Formula; Space group; Case; expt.; Method; Remark; Result
ZrTiC; R3m; -; -; r2SCAN; -; volume per atom 15 Å³ per atom
Mn3Fe; Pmmm, #47; (1 0 0) surface; -; r2SCAN; -; γ_surf 1.8 J/m2
karrooite (magnesium dititanate); -; -; linear thermal expansion coefficient = 10.2 10⁻⁶/K (pseudobrookite, 298 to 873 K, in situ neutron powder diffraction); r2SCAN, quasi-harmonic to first order; -; "mean linear thermal expansion coefficient at 300 K from r2SCAN 7.2 ppm/K; r2SCAN average linear TEC in the range 300–1000 K 8.8 ppm/K; average Grüneisen parameter at 300 K (r2SCAN) 1.38; (∂P/∂T)_V at 300 K (r2SCAN) 3.68 MPa/K"
GeI3; R-3, #148; (11-26) surface; -; r2SCAN+rVV10; -; γ_surf 0.1 J/m2
TiWP2; P-3m1, #164; -; -; r2SCAN; -; K_0 189 GPa
AgPtO2; P2/m, #10; -; -; HSE06; -; "computed E_g (direct) 1.93 eV; computed E_gap with SO coupling 1.65 eV"
Y4Ni2Zn3; Cmmm, #65; (1 1 1) surface, ISPIN = 1; -; r2SCAN; -; γ_surf 1.2 J/m2
Fe13Ga3; Amm2; (100) surface; -; r2SCAN; -; γ_surf 1.9 J/m2
zirconium chloride; P2/c, #13; scheme: MBD-FI, parts: chains; -; HSE06+MBD-FI; -; inter-chain binding energy per unit length from HSE06+MBD-FI 93 meV/Å
K2PdF5; P4/mmm, #123; -; -; r2SCAN+rVV10; -; "density 3.40 g/cm³; energy above the convex hull of competing phases 37 meV atom⁻¹; energy of cohesion 3.69 eV atom⁻¹"
Fe2Be; I4/mcm, #140; -; -; r2SCAN; -; "density 6.55 g/cm³; energy above the convex hull of competing phases 57 meV atom⁻¹; energy of cohesion 4.44 eV atom⁻¹; density of states at the Fermi level 0.50 per eV per atom"
SnVO2; C2/m; -; -; r2SCAN+U; the magnetic order is undecided; net magnetization 0.0 μ_B/atom
CeHf7O16; P1; (100) surface; -; r2SCAN; -; γ_surf 1.3 J/m2
LaCu4Si3; P4/mmm; -; -; r2SCAN; -; net magnetization 0.0 μ_B/atom
Sr2RuH6; Fm-3m, #225; -; -; r2SCAN; -; K_0 53 GPa
NiPt4; I4/m, #87; (2 3 1) surface; -; r2SCAN; -; γ_surf 1.9 J/m2
Co6Si2B; P-62m, #189; -; -; r2SCAN; -; volume per atom 10 Å³ per atom
Sr2Ge2Se5; P21/c, #14; -; -; r2SCAN+rVV10; -; volume per atom 26 Å³ per atom
BaAlSi5O2N7; P1, #1; -; -; r2SCAN; -; volume per atom 12 Å³ per atom
Li2MgSi; P-43m, #215; -; -; r2SCAN; -; "density 1.73 g/cm³; energy above the convex hull of competing phases 6 meV atom⁻¹; energy of cohesion 2.66 eV atom⁻¹"
olivine-type disodium tetrafluoroberyllate; -; -; -; HSE06; -; computed E_g (direct) 9.23 eV
Nb4CoSi; P4/mcc, #124; (2 1 1) surface, ISPIN = 1; -; PBEsol; -; workfunction 4.4 eV
La3FeO6; Cmc21, #36; -; -; HSE06; -; E_form -3.1 eV atom⁻¹
C12H7O3F; P-1, #2; -; -; HSE06+D3; -; net magnetization 0.0 μ_B/atom
orthorhombic strontium zirconium trioxide; Pnma, #62; -; -; r2SCAN; -; r2SCAN electronic dielectric constant 4.25
Mn2FeB2; P4/mbm, #127; -; -; PBEsol+DMFT at 600 K with a fixed double counting; -; "DMFT magnetic-ion character of the band-edge states (lesser of the two edge values, 0 if there is no gap or a broad band defines it) 0.00 %; mean persistent Mn moment (DMFT) 1.38 μ_B"
CsLiCd3S4; Cm, #8; ISPIN = 1; -; r2SCANh; -; "computed E_g (direct) 2.76 eV; density 4.35 g/cm³"
Pr2SnSi2Se8; Cc; -; -; r2SCAN; -; E_form -1.2 eV atom⁻¹
TaSe; R-3m, #166; -; -; r2SCAN+rVV10; -; "shear elastic modulus 27 GPa; Young's modulus 70 GPa"
YMo16O44; P1, #1; -; -; r2SCAN+U; -; net magnetization 0.0 μ_B/atom
Ti2ZnGa; P4/mmm, #123; -; -; r2SCAN; -; computed E_gap 0.0 eV
Zr4TaAl3; I4/mcm, #140; (2 1 0) surface; -; r2SCAN; -; γ_surf 1.9 J/m2